- BaCeCo2O6 (space group P4/mmm): MS-PBEl (remark: doubtful) largest spin moment on one atom 0.000 μB
- rhombohedral bismuth iron oxide, biaxial ε∥ = +2%, (11-20) plane: r²SCAN largest spin moment on one atom 3.885 μB, energy relative to the unstrained cell 5.069 meV/atom, mean in-plane stress, positive in tension 3.179 GPa; vs observed: unstrained BiFeO3 (R3c): ordered moment 3.75 μB (for Fe)
- Mg3MnO4 (space group Pmmm, no. 47), biaxial ε∥ = +1.6%, (010) plane: PBEsol largest spin moment on one atom 4.327 μB, magnetocrystalline anisotropy (positive for an easy axis) 0.004 meV/atom, magnetocrystalline anisotropy per volume (positive for an easy axis) 0.069 MJ/m³, orbital moment of the most magnetic element -0.001 μB, energy relative to the unstrained cell 3.935 meV/atom, mean in-plane stress, positive in tension 4.174 GPa
- GdAgO2 (space group P63/mmc): HSEsol largest spin moment on one atom 6.844 μB
- CaCl4I2RbV (space group C2, no. 5), moments aligned ferromagnetically: B3LYP largest spin moment on one atom 1.744 μB
- Cr2PdTe6 (space group P-31m, no. 162), uniaxial strain ∥ [11-20]: +1%: HSE12s largest spin moment on one atom 3.313 μB
- AlCr (space group Fd-3m, no. 227), (110) in-plane biaxial strain of +3%, no out-of-plane cell relaxation: PBEsol largest spin moment on one atom 1.721 μB, magnetocrystalline anisotropy (positive for an easy axis) -0.002 meV/atom, magnetocrystalline anisotropy per volume (positive for an easy axis) -0.027 MJ/m³, orbital moment of the most magnetic element -0.007 μB, energy relative to the unstrained cell 20.79 meV/atom
- Cu3Ti2 (space group I4/mmm, no. 139), biaxial ε∥ = +0.5%, (001) plane: HSE06 (remark: doubtful: the k-mesh, or the interpolation on it, may be too coarse) largest spin moment on one atom 0.601 μB
- Mn3Si2Te6 (manganese silicon telluride) (space group P-31c, no. 163), external pressure of 1.5 GPa: HSE06 (remark: not the ground state) largest spin moment on one atom 4.398 μB; vs observed: Mn3Si2Te6 (P-31c) at ambient pressure: ordered moment 4.2 μB (single crystal, for Mn, 4 K, single-crystal neutron diffraction)
- MnO (manganous oxide) (space group Cm, no. 8), external pressure of 8 GPa: N12 largest spin moment on one atom 3.983 μB; vs observed: MnO (rhombohedrally distorted rocksalt, antiferromagnetic, Fm-3m) at ambient pressure: ordered moment 4.55 μB (for Mn, 7.7 K, neutron powder diffraction)
- As2CuO6 (space group P-1, no. 2): PBEsol+D3(BJ) largest spin moment on one atom 0.587 μB
- Fe2MgO9Sr3 (space group P-3m1, no. 164): PBEsol+U largest spin moment on one atom 3.101 μB
- AsMnS4 (space group C2/m, no. 12), spin spiral, turn angle 120°: HSE06 largest spin moment on one atom 3.138 μB
- Cl6GeKV (space group C2, no. 5), ++−− spin pattern: LDA+U largest spin moment on one atom 1.991 μB
- PtMn (space group P4/mmm), +3% biaxial strain in the (100) plane, other dimensions held: PBEsol largest spin moment on one atom 3.677 μB, energy relative to the unstrained cell 34.42 meV/atom, mean in-plane stress, positive in tension 12.33 GPa; vs observed: unstrained PtMn (P4/mmm): ordered moment 4.3 μB (for Mn, neutron diffraction)
- CaGe3Mn3O12Si (space group R-3, no. 148), using the CaCu3SiGe3O12 cell parameters: MS1 largest spin moment on one atom 4.564 μB